Calculated properties

Formula	Space group	System	Method	Mean atomic volume [Å³/atom]	experimental value
rock-salt zirconium(III) nitride	Fm-3m	+1.2% biaxial strain in the (001) plane	PBEsol	12.0	unstrained ZrN (Fm-3m): volume = 11.99 Å³/atom (diffraction)
NbW<sub>2</sub>MoSe<sub>8</sub>	Pmm2	+1.5% uniaxial strain along [001]	PBE+D3(BJ)	20.3	-